Simulation summary

Calculations on trigonal InN3ScY in P3m1, no. 156 with PET-OMat-S (machine-learned potential) yield an average volume per atom of 13.1 Å³ per atom.

With DFT-r2SCAN, we obtain for hcp Re an average volume per atom of 14.7 Å³ per atom. In experiments on Re (P63/mmc), the volume is 14.71 Å³/atom (diffraction).

With DFT-PBEsol, we obtain for beta-AlGaO3 an average volume per atom of 10.1 Å³ per atom.

With SevenNet-0 (machine-learned potential), we obtain for rhombohedral B2MgO6Ti in R-3, no. 148 (-0.8% (11-20) biaxial strain) an average volume per atom of 9.3 Å³ per atom.

With DFT-r2SCAN, we obtain for Pd in Fm-3m an average volume per atom of 15.1 Å³ per atom. In the lab, Pd (Fm-3m) shows a volume of 14.71 Å³/atom (diffraction).

With PET-OMat-S (machine-learned potential), we obtain for orthorhombic Ge2HfO8Zr in C222, no. 21 an average volume per atom of 12.7 Å³ per atom.

Calculations on L1₀-ordered AgAu (uniaxially strained by +1.5% along [100]) with MACE-MPA-0 (machine-learned potential) yield an average volume per atom of 18.0 Å³ per atom.

Calculations on hcp Co in P63/mmc with MACE-MPA-0 (machine-learned potential) yield an average volume per atom of 10.9 Å³ per atom. Measurements on it find a volume of 11.08 Å³/atom (diffraction).

With DFT-PBE, we obtain for rhombohedral MoNa2O6Si in R-3, no. 148 an average volume per atom of 10.2 Å³ per atom.

Calculations on HfReSi in P-62m with PET-OMat-S (machine-learned potential) yield an average volume per atom of 15.9 Å³ per atom.

With PET-OMat-S (machine-learned potential), we obtain for In2GaAs3 in I-4m2 an average volume per atom of 27.7 Å³ per atom.

Calculations on rhombohedral HgPbTe2 in R-3m, no. 166 (2 GPa) with optB88-vdW yield an average volume per atom of 31.7 Å³ per atom.